Simulation summary

crystal & symmetry & case & theory & average volume per atom [Å³ per atom] & expt. \\
\hline
Sr$_{2}$CaBr$_{6}$ & C2/m & under uniaxial strain of +1.5% in the [001] direction & r2SCAN+D3(BJ) & 34 & - \\
HfZr$_{2}$Pt$_{4}$Ge$_{4}$ & Immm & under 2 GPa pressure & r2SCAN & 17 & - \\
Mg$_{2}$Pt$_{9}$Ni & P4/mmm & - & TM & 15 & - \\
La$_{3}$Co$_{7}$Pd$_{2}$ & R-3m & - & r2SCAN & 17 & - \\
Fe$_{10}$CoNi & P-1 & - & PBEsol & 11 & - \\
body-centered tetragonal niobium dioxide & I4$_{1}$/a & - & HSE06 & 12 & volume 11.69 Å³/atom (diffraction) \\
SrPb2SnTe3S & Pm & +2% uniaxial strain along [100] & PET-OMAD-S (machine-learned potential) & 32 & - \\
C$_{2}$H$_{6}$Hg$_{2}$O$_{6}$Se$_{2}$ & C2/c & under 6 GPa pressure & r2SCAN+D4 & 11 & - \\